Computed values

- Cd2MgSSe2 (space group Imm2), biaxial ε∥ = -1.2%, (001) plane: PBE average volume per atom 27.1 Å^3/atom
- S2Zr (space group Fm-3m): PET-MAD-S 1.6 (machine-learned potential) average volume per atom 20.3 Å^3/atom
- NNbRu (space group P3m1): PBEsol average volume per atom 12.5 Å^3/atom
- Ag3Bi2SbSe6 (space group P-3m1): PBE average volume per atom 24.9 Å^3/atom
- HfN3TaZr (space group P3m1): r2SCAN+SOC average volume per atom 11.4 Å^3/atom
- CuNb (space group R-3m): PBEsol average volume per atom 14.8 Å^3/atom
- Fe2Co2BC (space group Pm), +1.5% uniaxial strain along [100]: PBEsol average volume per atom 9.2 Å^3/atom
- AgLuTe2 (space group I4/mcm): PBEsol average volume per atom 23.5 Å^3/atom
- monoclinic NiP2, biaxial ε∥ = +1.6%, (100) plane: PBEsol average volume per atom 14.5 Å^3/atom [experimental value: unstrained NiP2 (C2/c): volume 14.59 Å³/atom (diffraction)]
- Mg2O7Zn5 (space group R3m), external pressure of 4 GPa: rigid-ion Morse (force field) average volume per atom 11.5 Å^3/atom
- AgAuCu2 (space group Pmm2): PET-MAD-S 1.6 (machine-learned potential) average volume per atom 14.7 Å^3/atom
- CoGeNaO4 (space group P6_222): PBE+U average volume per atom 15.5 Å^3/atom
- Ba2O6RuY (space group Fm-3m): PBEsol average volume per atom 14.4 Å^3/atom [experimental value: volume 14.50 Å³/atom (diffraction)]
- TaMoN2 (space group P-6m2), at 6 GPa: BLYP average volume per atom 10.8 Å^3/atom
- MnO (space group R-3m): rigid-ion Morse (force field) (remark: doubtful) average volume per atom 10.9 Å^3/atom [experimental value: MnO (Fm-3m): volume 10.99 Å³/atom (diffraction)]
- Cs2CuInO2 (space group C2/m): r2SCAN average volume per atom 30.9 Å^3/atom
- PSbScTa (space group P-6m2): PBEsol average volume per atom 19.6 Å^3/atom
- Mo4SSe3Te4 (space group Pm), under uniaxial strain of -1.6% in the [010] direction: r2SCAN+rVV10 average volume per atom 22.6 Å^3/atom
- trigonal Se, external pressure of 2 GPa: PBE+D3(BJ) average volume per atom 22.8 Å^3/atom [experimental value: Se (P3221) at ambient pressure: volume 27.10 Å³/atom (diffraction)]
- GeSi5 (space group Imm2), external pressure of 8 GPa: LDA average volume per atom 18.5 Å^3/atom
- C5Mo2Ta2W (space group P3m1): PBEsol average volume per atom 10.6 Å^3/atom
- IrSn4 (space group Ccce): PBEsol average volume per atom 22.8 Å^3/atom [experimental value: IrSn4 (I41/acd): volume 22.66 Å³/atom (diffraction)]
- Ge4Ni3Pd (space group Pm), biaxial ε∥ = -0.8%, (010) plane: PET-OMat-S (machine-learned potential) average volume per atom 14.4 Å^3/atom
- MoSi2-type Au2Al (space group I4/mmm), -3% uniaxial strain along [001]: PBEsol average volume per atom 16.1 Å^3/atom
- Ir2PtSi4Ti (space group Pm), under uniaxial strain of -3% in the [010] direction: PBEsol average volume per atom 14.9 Å^3/atom
- Si4CGe3 (space group Pm), +1.2% uniaxial strain along [001]: PBE average volume per atom 19.1 Å^3/atom
- Br5ClCs2PbSn (space group Amm2): PBE+D3 average volume per atom 39.2 Å^3/atom
- Fe2Ni2Pt (space group Cm): MACE-MPA-0 (machine-learned potential) average volume per atom 12.5 Å^3/atom
- ordered HgS0.6Se0.4 (space group R3m), biaxial ε∥ = -1%, (0001) plane: Stillinger-Weber (force field) average volume per atom 26.0 Å^3/atom
- antiperovskite Ca3SnO (space group Pm-3m): CHGNet 0.3.0+D3(BJ) (machine-learned potential) average volume per atom 22.1 Å^3/atom [experimental value: volume 22.59 Å³/atom (diffraction)]
- NiPdSi2 (space group Pmn2_1): PBE average volume per atom 13.7 Å^3/atom
- CdSb (space group Pbca): PET-OMat-S (machine-learned potential) average volume per atom 30.2 Å^3/atom [experimental value: volume 28.46 Å³/atom (diffraction)]